{"formula": "Co7AuIn4 intermetallic", "sg": "P-6m2", "xc": "DFT-PBEsol", "volume [Å³/atom]": 14}
{"formula": "BaMg2P2O8", "sg": "P-3", "case": "-1% biaxial strain in the (0001) plane", "xc": "DFT-HSE06", "volume [Å³/atom]": 15}
{"formula": "NbMoCr2N2 (niobium molybdenum chromium nitride)", "sg": "P4mm", "xc": "SevenNet-l3i5 (machine-learned potential)", "volume [Å³/atom]": 11}
{"formula": "Sn4CSi3", "sg": "Amm2", "case": "(001) plane strained biaxially by -0.5%", "xc": "DFT-r2SCAN", "volume [Å³/atom]": 24}
{"formula": "ordered LiHf0.5Zr1.5N3", "sg": "Cm", "case": "pressurized to 4 GPa", "xc": "DFT-HSE06", "volume [Å³/atom]": 11}
{"formula": "Mn2NiAl3", "sg": "P4/mmm", "xc": "MACE-MPA-0 (machine-learned potential)", "volume [Å³/atom]": 13}
{"formula": "PtTi2SiGe", "sg": "I4/m", "xc": "HSEsol", "volume [Å³/atom]": 15}
{"formula": "MgNi2Al intermetallic", "sg": "P4/mmm", "xc": "mBEEF", "volume [Å³/atom]": 13}
{"formula": "BeZn3Se4 (beryllium zinc selenide)", "sg": "I-42m", "xc": "PET-MAD-S 1.6 (machine-learned potential)", "volume [Å³/atom]": 21}
{"formula": "Be2Ge2P3Bi", "sg": "C2", "xc": "DFT-r2SCAN", "volume [Å³/atom]": 20}
{"formula": "SrNb2O6", "sg": "Pmma", "xc": "DFT-PBEsol", "volume [Å³/atom]": 13, "expt.": "SrNb2O6 (P21/c): volume = 13.18 Å³/atom (diffraction)"}
{"formula": "FrLiHgTe2", "sg": "I-4m2", "xc": "SCAN", "volume [Å³/atom]": 34}